DFT results

orthorhombic Al2In2NAsSb2 (Fmm2, orthorhombic) | hybrid DFT (HSE06) | average volume per atom: 24 Å³ per atom
cubic Ba2AlBiO6 (Fm-3m, cubic) | vdW-DF2 | average volume per atom: 15 Å³ per atom
monoclinic GeSn2Te3 (C2/m, monoclinic) | hybrid DFT (HSE06) | average volume per atom: 30 Å³ per atom
CuAu-ordered copper indium sulfide (P-4m2, tetragonal), +1% biaxial strain in the (001) plane | WC | average volume per atom: 21 Å³ per atom; vs experiment: unstrained CuInS2 (I-42d): volume = 21.22 Å³/atom (diffraction)
monoclinic Cs3Rb3Au4I2 (C2/m, monoclinic) | rev-vdW-DF2 | average volume per atom: 49 Å³ per atom
orthorhombic Sr8SbAs3 (Amm2, orthorhombic) | DFT (r2SCAN) | average volume per atom: 34 Å³ per atom
tetragonal Y4Au3Li (P4/mmm, tetragonal), -2.4% biaxial strain in the (001) plane | PET-OMat-S (machine-learned potential) | average volume per atom: 23 Å³ per atom
monoclinic HfTi5Mo2Ga4 (C2/m, monoclinic), +1.6% biaxial strain in the (001) plane | PET-OMAD-S (machine-learned potential) | average volume per atom: 16 Å³ per atom
tetragonal Ga5P2As2Sb (I-4m2, tetragonal) | DFT (LDA) | average volume per atom: 22 Å³ per atom
Sr2SSe (P4/mmm) | OFR2 | average volume per atom: 28 Å³ per atom
orthorhombic Na2HgBr3Cl (Amm2, orthorhombic) | PET-OMAD-S+D3(BJ) (machine-learned potential) | average volume per atom: 26 Å³ per atom
trigonal Pb3S2Se (P-3m1, trigonal) | DFT (r2SCAN) | average volume per atom: 28 Å³ per atom
CdZn2O3 (P31m) | DFT (r2SCAN) | average volume per atom: 13 Å³ per atom
rhombohedral Ge3Si5 (R3m, rhombohedral), +1.6% uniaxial strain along [0001] | hybrid DFT (HSE06) | average volume per atom: 21 Å³ per atom
monoclinic Pb2Mn2S3Te (Pm, monoclinic) | MACE-MPA-0 (machine-learned potential) (remark: doubtful: it relaxed to a cell whose proportions differ from the given one's by over 8%) | average volume per atom: 28 Å³ per atom
Ca2YCu3 (P4/mmm) | MS-B86bl | average volume per atom: 22 Å³ per atom
cubic WGe (P2_13, cubic), -4.5% uniaxial strain along [111] | SevenNet-l3i5 (machine-learned potential) | average volume per atom: 15 Å³ per atom
indium antimonide-IV (Cmcm, orthorhombic) | HSE12s | average volume per atom: 28 Å³ per atom; vs experiment: InSb (F-43m): volume = 33.85 Å³/atom (diffraction)
monoclinic Si3Ge (C2/m, monoclinic) | SOGGA11 | average volume per atom: 21 Å³ per atom
cubic ZrVCr4 (F-43m, cubic) | HSE03 | average volume per atom: 13 Å³ per atom
orthorhombic CaZnGa2 (Cmcm, orthorhombic) | DFT-PBEsol | average volume per atom: 19 Å³ per atom
trigonal SnSi3Ge4 (P3m1, trigonal), at 0.5 GPa | DFT (r2SCAN) | average volume per atom: 23 Å³ per atom
hexagonal dinickel germanide (P6_3/mmc, hexagonal), -0.5% biaxial strain in the (11-20) plane | DFT-PBEsol | average volume per atom: 11 Å³ per atom
monoclinic SbScS2Te (Cm, monoclinic) | r2SCAN+D3(BJ)-ATM | average volume per atom: 26 Å³ per atom
tetragonal In2NAs (P-4m2, tetragonal) | DFT (LDA) | average volume per atom: 21 Å³ per atom
rhombohedral GaAl4P4Sb (R3m, rhombohedral) | r2SCAN+SOC | average volume per atom: 22 Å³ per atom
trigonal SrOs2O6 (P-31m, trigonal) | r2SCANh | average volume per atom: 14 Å³ per atom
trigonal In6N3PAs2 (P31m, trigonal), at 8 GPa | DFT (r2SCAN) | average volume per atom: 19 Å³ per atom
monoclinic Al2SSe2 (C2/m, monoclinic) | r2SCAN+D3(BJ) | average volume per atom: 23 Å³ per atom
orthorhombic Li2SiSe3 (Imm2, orthorhombic) | DFT (LDA) | average volume per atom: 22 Å³ per atom
orthorhombic In2Ga2P3As (Cmm2, orthorhombic) | PET-OMat-S+D3(BJ) (machine-learned potential) | average volume per atom: 23 Å³ per atom
triclinic Cu4Zn2Sn2Se7S (P1, triclinic), at 1.5 GPa | PET-MAD-S 1.6 (machine-learned potential) | average volume per atom: 22 Å³ per atom